{"formula": "SbNb2PO10", "sg": "Pm", "xc": "PET-OMAD-S (machine-learned potential)", "remark": "without LO-TO splitting", "highest phonon wavenumber at q = 0 (without LO–TO splitting) [1/cm]": 1012}
{"formula": "HfNbN2 (hafnium niobium nitride)", "sg": "P-6m2", "case": "at 10 GPa", "xc": "DFT-LDA", "calculated band gap [eV]": 0.00}
{"formula": "Hg6Se5Te", "sg": "R3", "case": "on the lattice of Cd6Se5Te", "xc": "DFT-LDA", "average nearest-neighbour interatomic distance [Å]": 2.617, "average nearest-neighbor distance at the 4-coordinate Hg site [Å]": 2.640}
{"formula": "SnSSe", "sg": "P-6m2", "case": "on the lattice of TiSSe", "xc": "GGA-PBE", "near-Fermi-level density of states (DOS, window half-width ≈ 0.2 eV) [states/eV per atom]": 0.432}
{"formula": "zinc metasilicate", "sg": "Ibam", "xc": "r2SCAN meta-GGA", "average electron effective mass [m_0]": 0.47}
{"formula": "BiMnS2Cl", "sg": "C2/m", "case": "+2% biaxial strain in the (001) plane", "xc": "GGA-PBEsol", "maximum site-projected spin moment [Bohr magnetons]": 4.259, "strain energy per atom [meV/atom]": 4.289, "average in-plane normal stress (+ tensile, − compressive) [GPa]": 1.717}
{"formula": "K3ScCl6 (potassium scandium chloride)", "sg": "Fm-3m", "xc": "GGA-PBEsol", "volume per atom [Å³ per atom]": 30.7}
{"formula": "Mn-Fe-Pd-Ni compound MnFePd3Ni3", "sg": "Amm2", "case": "+0.75% uniaxial strain along [010]", "xc": "GGA-PBE", "calculated band gap [eV]": 0.00}
{"formula": "CoNiB (cobalt nickel boride)", "sg": "Fmmm", "case": "at 16 GPa", "xc": "GGA-PBEsol", "magnetic moment per atom [μB/atom]": 0.13}
{"formula": "Pt-Ag-Cu-Al compound PtAgCuAl", "sg": "Pmmm", "case": "+1.2% uniaxial strain along [001]", "xc": "GGA-PBE", "longest Cu bond length in the first coordination shell [Å]": 2.873, "mean lateral strain ε_lat [%]": -0.367}
{"formula": "Ti2Ta3Nb3C4 (titanium tantalum niobium carbide)", "sg": "P3m1", "case": "-1.5% uniaxial strain along [0001]", "xc": "GGA-PBEsol", "volume per atom [Å³ per atom]": 13.3}
{"formula": "antimony", "sg": "Pm-3m", "case": "at 2 GPa", "xc": "LDA+SOC", "remark": "doubtful", "near-Fermi-level density of states (DOS, window half-width ≈ 0.2 eV) [states/eV per atom]": 0.467}
{"formula": "Cd4SSeTe2", "sg": "R3m", "case": "+4.5% biaxial strain in the (0001) plane", "xc": "mBJ", "calculated band gap [eV]": 1.37}
{"formula": "Ga2PAs", "sg": "Cm", "case": "+4.5% biaxial strain in the (001) plane, other dimensions held", "xc": "GGA-PBE", "average nearest-neighbour interatomic distance [Å]": 2.469, "min. As–1NN distance [Å]": 2.523, "longest As bond length in the first coordination shell [Å]": 2.574}
{"formula": "Ti-Nb-Ru compound TiNbRu2", "sg": "P4/mmm", "xc": "GGA-PBEsol", "ρ [g cm⁻³]": 9.653, "average nearest-neighbour interatomic distance [Å]": 2.652, "unit-cell parameter a [Å]": 3.053, "lattice parameter c [Å]": 6.328, "average nearest-neighbor distance at the 14-coordinate Nb site [Å]": 2.883}
{"formula": "Ru3Co2NiAl6", "sg": "Cmmm", "xc": "GGA-PBEsol", "near-Fermi-level density of states (DOS, window half-width ≈ 0.4 eV) [states/eV per atom]": 0.588}
{"formula": "Rb2Zr2O5 (rubidium zirconium oxide)", "sg": "P4/mmm", "xc": "r2SCAN meta-GGA", "remark": "doubtful: it includes the strain energy of another functional's geometry", "E_f [eV per atom]": -2.98}
{"formula": "Nb2CSi", "sg": "R-3m", "xc": "GGA-PBEsol", "ρ [g cm⁻³]": 6.752, "average nearest-neighbour interatomic distance [Å]": 2.311, "unit-cell parameter a [Å]": 3.137, "lattice parameter c [Å]": 19.55, "average nearest-neighbor distance at the 3-coordinate Nb site [Å]": 2.163}
{"formula": "Ca2PF", "sg": "R-3m", "xc": "GGA-PBE", "volume per atom [Å³ per atom]": 21.5}
{"formula": "klockmannite copper(II) selenide", "case": "+2.4% uniaxial strain along [0001], other dimensions held", "xc": "PET-OMat-S (machine-learned potential)", "strain energy per atom [meV/atom]": 4.103, "σ (uniaxial, tension positive) [GPa]": 2.632}
{"formula": "wurtzite aluminum arsenide", "xc": "GGA-PBEsol", "elastic stiffness coefficient c33 [GPa]": 146.8, "elastic stiffness coefficient c44 [GPa]": 30.99}
{"formula": "HfZrSe4 (hafnium zirconium selenide)", "sg": "P2_1/c", "xc": "GGA-PBEsol", "volume per atom [Å³ per atom]": 24.4}
{"formula": "K5Cl4I", "sg": "P4/mmm", "xc": "GGA-PBE", "K_0 [GPa]": 13}
{"formula": "Mo3SnS5Se3", "sg": "P3m1", "case": "-3% uniaxial strain along [11-20]", "xc": "GFN1-xTB (tight binding)", "remark": "doubtful: it relaxed to a cell whose proportions differ from the given one's by over 8%", "volume per atom [Å³ per atom]": 17.9}
{"formula": "6H-zinc sulfide", "case": "started as P63mc (form 2)", "xc": "PBE0", "calculated minimum direct band gap [eV]": 4.184, "lab value": "band gap = 3.84 eV (6H)"}
{"formula": "SiGe", "sg": "Amm2", "case": "+1.2% biaxial strain in the (100) plane", "xc": "Tersoff (force field)", "volume per atom [Å³ per atom]": 21.7}
{"formula": "Se", "sg": "Pm-3m", "xc": "optB86b-vdW", "volume per atom [Å³ per atom]": 22.4, "lab value": "Se (P21/c): volume = 30.28 Å³/atom (diffraction)"}
{"formula": "Mn4Bi3As (manganese bismuth arsenide)", "sg": "P-6m2", "xc": "MACE-MPA-0 (machine-learned potential)", "elastic stiffness coefficient c44 [GPa]": 42.21, "Poisson's ratio ν_H in the Hill approximation": 0.305, "longitudinal sound velocity v_l (polycrystalline) [km/s]": 3.278, "S-wave velocity of the polycrystalline material [km/s]": 1.737, "Debye temperature (elastic) [K]": 207.8}
{"formula": "Mo-Ag compound MoAg", "sg": "P4/mmm", "case": "+2.4% biaxial strain in the (001) plane, other dimensions held", "xc": "GGA-PBEsol", "near-Fermi-level density of states (DOS, window half-width ≈ 0.2 eV) [states/eV per atom]": 0.756, "mean Fermi speed [10⁵ m/s]": 5.583, "average in-plane normal stress (+ tensile, − compressive) [GPa]": 10.61}
{"formula": "γ-indium monoselenide", "sg": "R3m", "xc": "DFT-LDA", "VRH shear modulus G [GPa]": 17.89, "modulus of elasticity (Hill average) [GPa]": 46.25, "elastic stiffness coefficient c11 [GPa]": 70.66, "elastic stiffness coefficient c12 [GPa]": 26.14, "elastic stiffness coefficient c13 [GPa]": 22.65}
{"formula": "Nb-W-Co-Ni compound Nb3W3Co6Ni", "sg": "Cm", "xc": "PET-OMat-S (machine-learned potential)", "remark": "without LO-TO splitting", "highest phonon wavenumber at q = 0 (without LO–TO splitting) [1/cm]": 355}
{"formula": "Bi3GaTe6 (bismuth gallium telluride)", "case": "atomically thin sheet", "xc": "GGA-PBEsol", "ionisation energy [eV]": 5.24}